{"compound": "TiSiO4", "space_group": "I41/a, #88", "method": "DD-r²SCANH", "calculated minimum direct band gap [eV]": 4.404}
{"compound": "ZnCdMg2S4", "space_group": "P3m1, #156", "system": "+2.4% biaxial strain in the (0001) plane", "method": "DSH", "calculated minimum direct band gap [eV]": 3.715}
{"compound": "SnPbO3", "space_group": "I4/mcm, #140", "system": "-0.75% biaxial strain in the (001) plane", "method": "HSE06", "calculated minimum direct band gap [eV]": 3.817, "total energy per atom referenced to zero strain [meV atom⁻¹]": 1.430, "mean in-plane normal stress in the tension-positive convention [GPa]": -2.055, "observed": "unstrained SnPbO3 (Fd-3m): band gap = 2.8 eV (powder, UV-vis diffuse reflectance)"}
{"compound": "Si3Bi4", "space_group": "P-43m", "method": "HSE06+D3(BJ)", "calculated minimum direct band gap [eV]": 0.508}
{"compound": "In2Ga2AlSb5", "space_group": "C2221", "method": "SCAN0", "calculated minimum direct band gap [eV]": 1.179}
{"compound": "BiInSe2", "space_group": "R3m, #160", "system": "+0.5% uniaxial strain along [1-100]", "method": "rVV10", "calculated minimum direct band gap [eV]": 0.300}
{"compound": "InPbCsCl6", "space_group": "P312, #149", "system": "+1.5% biaxial strain in the (0001) plane", "method": "r2SCAN", "calculated minimum direct band gap [eV]": 4.165}
{"compound": "Pb2BaCs2Te4", "space_group": "C2/m, #12", "method": "WC", "calculated minimum direct band gap [eV]": 0.762}